DFT results

Task: estimate the DFT-PBEsol result for InGa5Sb6 (P3m1) (ε_biax = -1% in the (10-10) plane).
Answer: volume 29 Å^3/atom

Q: What does DFT-PBEsol give for Hf2ZrVN4 (Pmmm)?
A: The volume is 11 Å^3/atom.

Task: estimate the r2SCAN+D3(BJ) result for Ta2TiSnS8 (P-1).
Answer: volume 21 Å^3/atom

Task: estimate the CHGNet 0.3.0 (machine-learned potential) result for SiGe (Imm2).
Answer: volume 22 Å^3/atom

Task: estimate the SevenNet-0 (machine-learned potential) result for GaScN2 (C2/m).
Answer: volume 11 Å^3/atom

Task: estimate the DFT-PBEsol result for Ga4N3P (P3m1).
Answer: volume 13 Å^3/atom

Q: What does PET-OMAD-S (machine-learned potential) give for Pt2CuAl (Cmmm)?
A: The volume is 14 Å^3/atom.

Task: estimate the DFT-r2SCAN result for In5Ga2P5As2 (R3m) (ε_biax = +1.5% in the (0001) plane).
Answer: volume 25 Å^3/atom

Task: estimate the DFT-PBEsol result for SrAcGaO4 (I4mm).
Answer: volume 14 Å^3/atom

Task: estimate the PET-OMAD-S (machine-learned potential) result for MgCd3Hg2Te6 (P3m1).
Answer: volume 34 Å^3/atom

Q: What does DFT-r2SCAN give for InGa3AlSb5 (R3m)?
A: The volume is 30 Å^3/atom.

Q: What does DFT-PBEsol give for LaYC4 (Cmmm)?
A: The volume is 15 Å^3/atom.

Q: What does LC-ωPBE give for Li2SnSSe2 (Imm2)?
A: The volume is 24 Å^3/atom.

Q: What does vdW-DF3-opt1 give for HfSeTe (P3m1)?
A: The volume is 27 Å^3/atom.

Q: What does DFT-PBEsol give for Fr4Au4SeS3 (Imm2)?
A: The volume is 35 Å^3/atom.

Q: What does Stillinger-Weber (force field) give for HgTe (P42/mnm)?
A: The volume is 36 Å^3/atom.
Measurements on HgTe (F-43m) find a volume of 34.01 Å³/atom (diffraction).